DFT results

- CdH<sub>2</sub>O<sub>2</sub>, sheet: HSE06@PBE calculated minimum direct band gap 3.902 eV
- VAsO5 [P-1], +3% biaxial strain in the (001) plane: r2SCANh calculated minimum direct band gap 2.345 eV
- 4H-PbI<sub>2</sub>: GW (G0W0@PBE) calculated minimum direct band gap 3.010 eV [experimental value: PbI2 (P63mc): band gap = 2.54 eV (nanostructure, 6 nm, 4 K, band-edge exciton photoluminescence peak wavelength)]
- InTe [P-6m2]: r2SCAN+D3(BJ) calculated minimum direct band gap 0.603 eV [experimental value: InTe (I4/mcm): band gap = 0.22 eV (polycrystal, optical absorption)]
- wurtzite ZnS: revPBE calculated minimum direct band gap 2.240 eV [experimental value: band gap = 3.91 eV (2H, 2 K, gap at Gamma)]
- LiBiI<sub>4</sub> [Imma, orthorhombic], +0.5% isotropic strain within the (001) plane: PBE+D3(BJ) calculated minimum direct band gap 1.801 eV
- In<sub>2</sub>Ga<sub>2</sub>SSe<sub>3</sub> [P3m1, trigonal]: HSE06@PBE calculated minimum direct band gap 1.092 eV
- ZnTe [P6<sub>4</sub>22, hexagonal], +0.75% isotropic strain within the (0001) plane: HSE06@PBE calculated minimum direct band gap 1.128 eV [experimental value: unstrained ZnTe (zinc blende, F-43m): band gap = 2.25 eV]
- wurtzite MgTe, +1.5% isotropic strain within the (10-10) plane: HSE06@PBE calculated minimum direct band gap 2.973 eV [experimental value: unstrained MgTe (β, wurtzite, P63mc): band gap = 3.49 eV (direct)]
- wurtzite LiCl: WC calculated minimum direct band gap 5.880 eV [experimental value: LiCl (Fm-3m): band gap = 9.4 eV]
- GaAlO<sub>3</sub> [R3c, rhombohedral]: HSEsol calculated minimum direct band gap 5.783 eV [experimental value: GaAlO3 (alloy, R-3c): band gap = 6.45 eV (film, XPS energy-loss onset)]
- Zr<sub>4</sub>S<sub>7</sub>Se [R3m, rhombohedral]: HSEsol calculated minimum direct band gap 1.039 eV
- YBiTe<sub>3</sub> [R3m, rhombohedral], +0.8% isotropic strain within the (0001) plane: DFT-PBE calculated minimum direct band gap 0.881 eV
- Sn<sub>2</sub>GeSeTe<sub>2</sub> [P2<sub>1</sub>/m, monoclinic]: DFT-PBE calculated minimum direct band gap 0.241 eV
- CdS [P6<sub>3</sub>mc, hexagonal], under 3 GPa pressure: PBE0@PBE calculated minimum direct band gap 2.746 eV [experimental value: CdS (sphalerite, F-43m) at ambient pressure: band gap = 2.42 eV (298 K)]
- LiSbOTe [R3m]: HSE06@PBE calculated minimum direct band gap 2.080 eV
- GaIn<sub>2</sub>AlO<sub>6</sub> [R3, rhombohedral]: B3LYP calculated minimum direct band gap 4.353 eV
- InGaAs2 [P-4m2], on the lattice of InGaP2: DFT-PBE calculated minimum direct band gap 0.252 eV [experimental value: Ga0.5In0.5As (alloy, F-43m): band gap = 0.72 eV (polycrystal, 300 K, direct, n = 5e16 to 2.5e18 cm-3, photoconductivity)]
- NaLaZr<sub>2</sub>O<sub>6</sub> [Imm2, orthorhombic], +2% strain along the [010] axis, no transverse cell relaxation: DFT-PBEsol calculated minimum direct band gap 3.864 eV
- CsAgO [I4/mmm, tetragonal]: HSE06@PBE calculated minimum direct band gap 2.955 eV
- rutile ZnF<sub>2</sub>: DFT-r2SCAN calculated minimum direct band gap 4.556 eV [experimental value: band gap = 7.0 eV]
- Pb<sub>2</sub>InVO<sub>6</sub> [Pmm2, orthorhombic], -1% isotropic strain within the (001) plane: DFT (LDA) calculated minimum direct band gap 1.142 eV
- K<sub>2</sub>Te<sub>3</sub> [Pnma, orthorhombic], +2.25% isotropic strain within the (001) plane: DFT-PBEsol (remark: doubtful: the k-points may have missed a band edge, or a crossing of bands) calculated minimum direct band gap 0.815 eV
- K2TaNbO6 [Pm]: DFT-PBE calculated minimum direct band gap 2.227 eV
- InGaSeTe [P3m1, trigonal]: r2SCAN+D3(BJ) calculated minimum direct band gap 0.619 eV
- ordered Ba₀.₅Sr₀.₅HfO₃ [No. 160]: HSE03 calculated minimum direct band gap 5.111 eV
- Li2VNbO6 [R3]: DFT (LDA) calculated minimum direct band gap 2.542 eV
- Cd<sub>4</sub>SeTe<sub>3</sub> [R3m, rhombohedral], +1% isotropic strain within the (10-10) plane: optB88-vdW (remark: doubtful: the gap is so narrow that the bands may be crossed or inverted) calculated minimum direct band gap 0.123 eV
- KLaZr<sub>2</sub>O<sub>6</sub> [I-42m, tetragonal], +0.8% isotropic strain within the (001) plane: revTPSS calculated minimum direct band gap 3.665 eV
- CdZnO<sub>2</sub> [P3m1, trigonal]: PBEsol+U (remark: doubtful: the gap is so narrow that the bands may be crossed or inverted) calculated minimum direct band gap 0.079 eV
- wolframite InNbO<sub>4</sub>: GW (G0W0@PBE) calculated minimum direct band gap 4.890 eV
- InGa<sub>2</sub>P<sub>3</sub> [P3m1, trigonal], (11-20) in-plane biaxial strain of -3.6%, no out-of-plane cell relaxation: GW (G0W0@LDA) calculated minimum direct band gap 1.701 eV